Crystal; Symmetry; Case; Method; Remark; Result; experimental value
Cr2LaSi2C; P4/mmm; -; r²SCAN+rVV10; -; density of states within about 0.2 eV of the Fermi energy 0.561 states/eV per atom; -
ZnMgO2; P-6m2; uniaxial strain ∥ [1-100]: +2.4%; DFT (PBEsol); doubtful: two programs disagree under PBEsol; computed Eg 1.11 eV; ZnMgO2 (alloy, P63mc): band gap = 4.5 eV (film)
NaSr2CsCl6; R3; -; HSE06+BSE; -; refractive index at 589 nm including excitonic effects 1.768; -
TiAg3; P63/mmc; -1% biaxial strain in the (0001) plane; EAM (force field); -; "strain energy Es 2.270 meV/atom; mean in-plane stress σ∥ (positive = tensile) -2.163 GPa"; -
ZnCo2ZrHf; Imm2; ε = +2.25% along [010], all other strain components zero; DFT (PBEsol); -; lowest Γ-point phonon frequency excluding acoustic modes (imaginary reported as negative) 129.5 cm^-1; -
In3Ga2Al2Sb7; I-4m2; -; PET-MAD-S 1.6+D3(BJ) (machine-learned potential); -; "lowest Γ-point phonon frequency excluding acoustic modes (imaginary reported as negative) 31.50 cm^-1; average lattice thermal conductivity at 300 K 10.63 W/mK; lattice contribution to the thermal conductivity normal to the c axis at 300 K 12.67 W/mK; average lattice thermal conductivity of the isotopically pure crystal at 300 K 10.71 W/mK"; -
TiSi2C3; P3m1; at 10 GPa; DFT (r2SCAN); without LO-TO splitting; maximum zone-center phonon frequency (no LO-TO splitting) 937 cm^-1; -
In4Co; Pm-3m; -; SOGGA; -; density of states within about 0.2 eV of the Fermi energy 0.444 states/eV per atom; -
WSi; P4/nmm; -; WC; -; "density of states within about 0.2 eV of the Fermi energy 0.240 states/eV per atom; ⟨vF⟩ 4.791 10⁵ m/s"; -
BiCs4AsSb4; Fmm2; -; DFT (r2SCAN); without LO-TO splitting; maximum zone-center phonon frequency (no LO-TO splitting) 233 cm^-1; -
TiSe2Cl2; P-1; -; HISS+SOC; -; computed direct gap Eg,dir 2.246 eV; -
Al2In6Sb5As3; Cm; -; PET-OMat-S (machine-learned potential); -; "arithmetic mean of the Voigt and Reuss shear moduli 22.97 GPa; polycrystalline Young's modulus (Hill) 58.61 GPa; Poisson's ratio (Voigt–Reuss–Hill average) 0.276; empirically predicted hardness HV 3.468 GPa; polycrystalline longitudinal sound velocity 3.817 km/s; transverse elastic wave velocity in the polycrystal 2.123 km/s"; -
wurtzite BeTe; P63mc; -; DFT (r2SCAN); -; mean atomic volume 22.7 A^3/atom; -
Ta2TiSi2; P4/mbm; -; PET-MAD-S 1.6 (machine-learned potential); -; "elastic tensor component C44 127.9 GPa; Poisson's ratio (Voigt–Reuss–Hill average) 0.199; polycrystalline longitudinal sound velocity 5.791 km/s; transverse elastic wave velocity in the polycrystal 3.551 km/s; θD from elastic constants 470.1 K"; -
Cd2Ge2BiAs3; C2; -; DFT (r2SCAN); -; "mass density 6.093 g cm⁻³; mean nearest-neighbor separation 2.535 angstrom; unit-cell edge length a 13.07 angstrom; lattice constant b 6.071 angstrom; lattice parameter c 6.204 angstrom; conventional unit cell angle β 117.2 °"; -
MgCa5SSe5; Cm; -; N12; -; computed Eg 2.06 eV; -